First-principles data

DFT (LDA) gives CoNiIn2 (P4/mmm) a single-crystal elastic constant C13 of 150.2 GPa, a single-crystal elastic constant C33 of 183.7 GPa, a single-crystal elastic constant C44 of 86.21 GPa, a maximum site-projected spin moment of 0.428 Bohr magnetons and a Poisson's ratio (Voigt–Reuss–Hill average) of 0.359.

DFT (PBE) gives ordered Hf0.5Zr0.5N(010) (C2/m) (6.4 Å film) a near-Fermi-level density of states (DOS, window half-width ≈ 0.2 eV) of 0.618 states/eV per atom.

AM05 predicts that a neutral Ga vacancy in Ti4GaAlC2 (P-6m2) (32-atom cell, from the pure elements) (remark: doubtful: it includes the strain energy of another functional's geometry) has a formation energy of 3.02 eV.

HSE06@PBE predicts that a (001) thin film of calcium dichloride (about 10 Å thick, with Ba for the outermost Ca) has a computed minimum vertical band gap of 5.329 eV.

DFT (PBEsol) gives a neutral Ru vacancy in hcp Ru (P63/mmc) (36-atom cell) an average outward displacement of the defect's nearest neighbors of -0.003 Å and a displacement d_max of the most displaced host atom of 0.026 Å.

PBE+D3(BJ) gives Li2Sn5 (P4/mbm) an atomic volume of 23.0 Å³ per atom. Experimentally, it has a volume of 23.56 Å³/atom (diffraction).

HSE06+D3(BJ) gives ordered Sr0.5Ca0.5O(11-20) (P-6m2) (8.5 Å film) an electron affinity (EA) of 1.26 eV.

PET-MAD-S 1.6 (machine-learned potential) predicts that LiAg2In2 (R-3m) has an enthalpy of formation of -0.15 eV per atom.

DFT (LDA) gives FeNiB2 (Amm2) a lattice parameter a of 2.999 Å, a cell parameter along the b axis of 2.803 Å, a unit-cell edge length c of 7.171 Å, a density ρ of 7.502 g/cc, an average nearest-neighbor distance of 1.937 Å and a closest atom–atom distance of 1.824 Å.

DFT (PBEsol) predicts that Pb3Sn3S3Te2Se (Cm) has an atomic volume of 27.5 Å³ per atom.

vdW-DF-cx gives rock-salt cobalt monohydride a near-Fermi-level density of states (DOS, window half-width ≈ 0.4 eV) of 0.709 states/eV per atom, a spin polarization around the Fermi energy of -54.79 % and a maximum site-projected spin moment of 1.106 Bohr magnetons. As measured, it has an ordered moment of 1.3 μB (powder, for Co).

Stillinger-Weber (force field) gives the (11-20) surface of Zn3SSeTe (P3m1) (8.2 Å film) a specific surface energy of 0.84 J/m2.

vdW-DF2 predicts that Ca2ZnCdO4 (P-42m) has an enthalpy of formation of -2.42 eV per atom.

DFT (LDA) predicts that vanadium at the Ta position in ZrTiTaN3 (P3m1) (1 in 4) (remark: doubtful: it includes the strain energy of another functional's geometry) has a ΔE_sub of 0.03 eV.

hybrid DFT (HSE06) predicts that ordered Hg0.4Mg0.6S0.8Se0.2(11-20) (R3m) (6.2 Å film) has an ionization potential of 6.20 eV.

vdW-DF2 predicts that an isolated sheet of ZrVS2Se2 (Pm) (1 layer) has a near-Fermi-level density of states (DOS, window half-width ≈ 0.2 eV) of 0.449 states/eV per atom, a spin polarization around the Fermi energy of 81.23 % and a maximum site-projected spin moment of 1.301 Bohr magnetons.

DFT (PBEsol) predicts that Ta2WSi6 (C222) (remark: doubtful: it includes the strain energy of another functional's geometry) has an enthalpy of formation of -0.52 eV per atom.

DFT (PBEsol) gives a neutral vacancy on the Cd sublattice in ordered Mg0.5Cd0.25Zn0.25O (P3m1) (32-atom cell, from the pure elements) a formation energy of 4.87 eV.

r²SCAN+D3(BJ) predicts that a sheet of 3R-MoS2 (R3m) (2 layers) has a directionally averaged hole effective mass (harmonic mean) of 1.028 mₑ.

PBE+D3(BJ) predicts that I at the Te position (site 3 of 5) in Bi2Sb4Te9 (P-1) (1 in 18) has a lattice parameter a of 4.360 Å, a cell parameter along the b axis of 10.31 Å, a unit-cell edge length c of 11.47 Å, a mean dopant-site bond length (CN = 3) of 3.224 Å and a relative change in volume per atom of 0.921 %.

DFT (PBEsol) gives CoPdGe2(100) (P21) (14.3 Å film) a near-Fermi-level density of states (DOS, window half-width ≈ 0.2 eV) of 0.490 states/eV per atom.

DFT (PBE) gives In6P2As3Sb (Cm) a transverse sound velocity v_t of the polycrystalline aggregate of 2.199 km/s and a Θ_D (elastic) of 236.0 K.

HSE06@PBE predicts that the (010) surface of Al4P2AsSb (Cm) (10.1 Å film) has an electron affinity (EA) of 4.28 eV.

DFT (PBE) gives the (100) surface of HfZrSe4 (I-4m2) (5.3 Å film) an ionization potential of 5.73 eV.